optB86b-vdW run on IrAsTe (Pmn2_1), +1% isotropic strain within the (100) plane finished: volume per atom = 21 Å3/atom
MACE-MPA-0 (machine-learned potential) run on NiWO4 (P2/c), +0.75% biaxial strain in the (010) plane (remark: not the ground state) finished: volume per atom = 11 Å3/atom; vs measured: unstrained NiWO4 (P2/c): volume = 10.65 Å³/atom (diffraction)
PET-OMAD-S (machine-learned potential) run on AlGaIn2P4 (Pm), uniaxial [010] strain of -3% finished: volume per atom = 22 Å3/atom
LDA run on Zn4CdS4Te (R3m) finished: volume per atom = 21 Å3/atom
HSE06 run on WIn2O6 (P-31m) finished: volume per atom = 12 Å3/atom
PET-MAD-S 1.6 (machine-learned potential) run on ordered Sn0.375Ge0.625 (P-4m2) finished: volume per atom = 28 Å3/atom
optB88-vdW run on Cu2Si (R-3m) finished: volume per atom = 13 Å3/atom
LDA run on β-barium fluorozirconate (remark: doubtful: it relaxed to a cell whose proportions differ from the given one's by over 8%) finished: volume per atom = 14 Å3/atom; vs measured: volume = 15.02 Å³/atom (293 K, diffraction)
r²SCAN run on Ni5CoRu4 (P2/m) (remark: doubtful) finished: volume per atom = 12 Å3/atom
r²SCAN run on ordered Hg0.25Zn0.75S (R3m) finished: volume per atom = 21 Å3/atom
r²SCAN run on AlB2PAs2 (Imm2), at 5 gigapascals finished: volume per atom = 15 Å3/atom
r2SCAN+rVV10 run on PbCdTe2 (R3m) finished: volume per atom = 40 Å3/atom